First-principles data

formula & symmetry & theory & result & lab value \\
\hline
GaAs, doped with 10^18.3 cm⁻³ Mg, grown at 475 °C with anion share 0 and 10^−1 bar of hydrogen, annealed at 475 °C & - & r2SCAN & log10 of the hole concentration in cm⁻³ 18.30; thermal ionisation energy of the acceptor 0.0208 eV; log10(compensating charge concentration [cm^-3]) 12.9; dopant supersaturation 0.137 eV & - \\
hexagonal Ba$_{5}$NiPd$_{3}$Cu & P6$_{3}$mc, No. 186 & r2SCAN & average volume per atom 30.2 Å³/atom & - \\
CuHg2AlTe4 & I-42m & r2SCAN+rVV10 & average volume per atom 30.6 Å³/atom & - \\
monoclinic LiBa$_{2}$Pt$_{2}$ & C2/c, No. 15 & r2SCAN & ΔH$_{f}$ -0.70 eV/atom & - \\
orthorhombic YOs$_{2}$B$_{2}$ (111) & Fddd, No. 70 & RPBE & ΔE_N (RPBE) -1.03 eV & - \\
hexagonal YMgGa (11$\bar{2}$0) & P$\bar{6}$2m, No. 189 & PBE & surface formation energy 1.14 J/m2 & - \\
NaSi & C2/c & HSE06 & calculated E$_{gap}$ 1.68 eV & - \\
orthorhombic NaHgPO$_{4}$ (010) & Cmcm, No. 63 & r2SCAN & VBM depth below vacuum 6.97 eV & - \\
orthorhombic barium zinc fluoride & Cmc2$_{1}$, No. 36 & r2SCAN+rVV10 & average volume per atom 14.5 Å³/atom & volume = 14.79 Å³/atom (50 K, diffraction) \\
rhombohedral Y$_{6}$TeO$_{12}$ & R$\bar{3}$, No. 148 & r2SCAN & calculated smallest direct band-gap energy E$_{g}$,dir 3.85 eV & - \\
Cs3GdO3 & C2/m & r2SCAN & average volume per atom 27.4 Å³/atom & - \\
perovskite strontium hafnium sulfide (010) & Pnma, No. 62 & r2SCAN+rVV10 & surface formation energy 0.83 J/m2 & - \\